DFT results

| Crystal | Symmetry | Functional | Remark | ω_max(Γ) [cm^-1] | experimental value |
|---|---|---|---|---|---|
| cadmium monoxide | R3m | DFT (PBEsol) | without LO-TO splitting | 447 | CdO (rocksalt, Fm-3m): highest zone-centre phonon 262 cm⁻¹ (infrared measurements) |